Calculated properties

Q: What does DFT-HSE06 give for BaNiZnAl₂ (I4mm)?
A: The lowest zone-centre optic mode frequency (negative when imaginary) is 91.19 cm^-1.

Task: estimate the DFT-PBEsol result for Pb₃PO₄F₃ (P1).
Answer: electron effective mass 0.91 mₑ

Task: estimate the LMBJ result for AlGa3Te6 (P1).
Answer: hole conductivity effective mass (directional harmonic mean) 0.667 mₑ

Task: estimate the DFT-PBEsol result for Mg2HgZn2Te5 (R3m).
Answer: hole conductivity effective mass (directional harmonic mean) 0.201 mₑ, Voigt–Reuss–Hill shear modulus 14.98 GPa, E_VRH 40.12 GPa, elastic constant C11 63.03 GPa and elastic constant C12 32.06 GPa

Q: What does SCAN+rVV10 give for Mg₆Hf₂ZrIn₃ (C2/m)?
A: The calculated band gap is 0.00 eV.

Q: What does PET-MAD-S 1.6 (machine-learned potential) give for GeSiN₂O (Cm) ((001)-plane biaxial strain: +1.5%, cell clamped out of plane)?
A: The E_strain is 5.382 meV per atom and the mean biaxial stress (tension positive) is 4.465 GPa.

Task: estimate the DFT-r2SCAN result for In₃GaP₃As (Pm) ((001)-plane biaxial strain: -2.25%, cell clamped out of plane).
Answer: E_strain 13.64 meV per atom and mean biaxial stress (tension positive) -4.082 GPa

Q: What does DFT (LDA) give for MgTl₂Se₄ (R3̄m)?
A: The ΔHf is -0.46 eV/atom.

Q: What does DFT (LDA) give for InAl₂B₂As₅ (R3m) (remark: doubtful: it includes the strain energy of another functional's geometry)?
A: The ΔHf is 0.04 eV/atom.

Q: What does DFT-PBEsol give for InGaBi₂ (Pmm2)?
A: The density of states N(E) averaged over approximately EF ± 0.2 eV is 0.472 states/eV per atom.

Task: estimate the RPA@r2SCAN result for Ni₃PtN (Pm3̄m).
Answer: ΔHf 0.03 eV/atom

Task: estimate the DFT-PBEsol result for Ga₂Al₃P₂N₃ (R3m).
Answer: ΔHf -0.54 eV/atom

Task: estimate the PET-OMat-S (machine-learned potential) result for BaSrPdZn (R3m).
Answer: bulk modulus 29 GPa

Q: What does PET-OMAD-S (machine-learned potential) give for Mg₂CdZn₂S₅ (I4̄m2)?
A: The lowest zone-centre optic mode frequency (negative when imaginary) is 52.27 cm^-1, the isotropic average of the lattice thermal conductivity tensor at 300 K is 9.951 W m-1 K-1, the 300 K lattice thermal conductivity (LTC) transverse to the c axis is 11.99 W m-1 K-1 and the orientation-averaged phonon thermal conductivity at 300 K for isotopically pure material is 10.36 W m-1 K-1.

Q: What does PET-OMat-S (machine-learned potential) give for chalcopyrite BeSiN2 (I-42d) (at 5 GPa)?
A: The mean atomic volume is 8.3 Å³ per atom.
In experiments on BeSiN2 (Pna21) at ambient pressure, the volume is 8.36 Å³/atom (diffraction).

Q: What does DFT-HSE06 give for ScIn₂AlN₄ (Cmmm) (-1% uniaxial deformation along [001])?
A: The calculated band gap is 2.21 eV.

Q: What does DFT-r2SCAN give for cesium bifluoride (R3̄m)?
A: The lowest zone-centre optic mode frequency (negative when imaginary) is 85.23 cm^-1, the average electronic part of the relative permittivity is 1.789, the zero-frequency electronic refractive index (directional average) is 1.338 and the birefringence (ne − no) is 0.020.

Q: What does r2SCAN+rVV10 give for ScCuSnS₃ (Cmc2₁)?
A: The ΔHf is -1.21 eV/atom.

Task: estimate the DFT (LDA) result for CdIrNiPb (F4̄3m).
Answer: mean atomic volume 16.0 Å³ per atom

Task: estimate the DFT-PBEsol result for nickel orthosilicate (Fd3̄m).
Answer: mean atomic volume 9.2 Å³ per atom
Experiment gives Ni2SiO4 (Fd-3m) a volume of 9.30 Å³/atom (296 K, diffraction).

Q: What does PET-MAD-S 1.6 (machine-learned potential) give for Nb₂W₅ (R3̄m) ((0001)-plane biaxial strain: +1%, cell clamped out of plane) (remark: without LO-TO splitting)?
A: The highest optical phonon frequency at Γ is 202 cm^-1.

Q: What does DFT-r2SCAN give for Heusler TiRu2Al (Fm-3m)?
A: The mean atomic volume is 13.9 Å³ per atom.

Task: estimate the HSE12 result for ZnSiAs2 (R3m) (+2% biaxial strain in the (11-20) plane).
Answer: mean atomic volume 22.5 Å³ per atom

Q: What does DFT-HSE06 give for Ca2Co3Cu (R-3m)?
A: The lowest zone-centre optic mode frequency (negative when imaginary) is 109.1 cm^-1.